First-principles data

compound	symmetry	system	measured	functional	average volume per atom [Å^3/atom]
TiPd	Pmma	at 9 GPa	TiPd (Pm-3m) at ambient pressure: volume = 16.08 Å³/atom (diffraction)	EAM (force field)	15.7
rhombohedral InGaAsSb	R3m, rhombohedral	-	-	DFT-PBE	30.1
fluorite-type lead(II) fluoride	-	-	volume = 17.46 Å³/atom (diffraction)	PET-OMat-S (machine-learned potential)	18.0
Ga3As2Sb	P3m1	-	-	PET-OMat-S (machine-learned potential)	25.9